Compound	Space group	Case	Functional	Remark	Result	lab value
Mn2Sn3O8	C2/m	(110)-oriented surface, 10.5 Å thick film	HSE	-	surface energy per unit area 1.07 J m⁻²	-
wolframite-type gallium tantalate	-	Ni-for-Ga substitution, x_Ni = 12.5%	SCAN+rVV10	-	calculated widest DOS gap near the Fermi level EF 1.475 eV; calculated highest occupied to lowest unoccupied eigenvalue gap 0.052 eV	undoped GaTaO4 (P2/c): band gap 4.61 eV (powder, diffuse reflectance)
LaY3Bi2AsTe	C2/m	-	GGA-PBEsol	-	mean atomic volume 29.3 Å3/atom	-
Sn3Sb4	P-43m	neutral Sn interstitial, 28-atom cell, Sb-rich	r²SCAN	-	ΔEf 1.68 eV	-
NiAs-type BaO	P63/mmc	(11-20) surface, 7.5 Å film	GGA-PBEsol	-	surface energy per unit area 0.50 J m⁻²	-
HgSnS	P2_1/m	(010)-oriented surface, 6.0 Å thick film	GGA-PBEsol	-	mean distance to the closest neighbouring atom 2.659 angstrom; extent of the slab's atomic coordinates along the surface normal 4.711 angstrom; closest atom–atom distance 2.490 angstrom	-
In5Ga3TeSe7	P3m1	neutral Te-on-Ga antisite (site 2 of 3), 48-atom cell, from the pure elements	r²SCAN+D3(BJ)	-	ΔEf 2.52 eV	-
Al2PAs	-	slab model of the (110) surface, t ≈ 8 Å, outermost As atoms replaced with N	GGA-PBEsol	-	ionization potential (IP) 5.13 eV	-
L12 Ni3In	-	Mn-for-Ni substitution, x_Mn = 16.7%	HISS	-	near-Fermi-level density of states (DOS, window half-width ≈ 0.4 eV) 0.271 states/eV per atom; spin polarisation in the vicinity of the Fermi level -11.14 %; net spin magnetization integrated over the cell 6.679 μB; maximum spin magnetic moment on a single atom 4.266 μB	-
LaCoSb2	P4/nmm	-	PET-OMat-S (machine-learned potential)	-	formation enthalpy -0.67 eV atom⁻¹	-
MnPdAl2	P4/mmm	-	GGA-PBEsol	-	unit-cell edge length a 2.826 angstrom; c 6.718 angstrom; crystallographic density Dx 6.665 g/cm³; mean distance to the closest neighbouring atom 2.591 angstrom; closest atom–atom distance 2.571 angstrom	-
hexagonal zirconium monoxide	P-62m	(10-10)-oriented surface, 16.7 Å thick film	HISS	-	electron work function 3.71 eV	-
CsRb2Ag3As2	R-3m	-	HSE	-	unit-cell edge length a 6.335 angstrom; c 22.03 angstrom; crystallographic density Dx 5.058 g/cm³; mean distance to the closest neighbouring atom 2.981 angstrom; average distance between As and its 3 nearest neighbours 2.551 angstrom	-
Ba5Mg4Ga	-	slab model of the (110) surface, ~9 Å slab cut parallel to the {110} planes of the cubic parent structure	GGA-PBEsol	-	near-Fermi-level density of states (DOS, window half-width ≈ 0.2 eV) 1.099 states/eV per atom	-
NbWS3Se	P3m1	-	GFN1-xTB (tight binding)	doubtful: it relaxed to a cell whose proportions differ from the given one's by over 8%	near-Fermi-level density of states (DOS, window half-width ≈ 0.4 eV) 0.530 states/eV per atom	-
ZrTaSn2Se8	P2/m	neutral Zr self-interstitial, 36-atom supercell, elemental reference states	r²SCAN+D3(BJ)+SOC	doubtful: it includes the strain energy of another functional's geometry	ΔEf -2.56 eV	-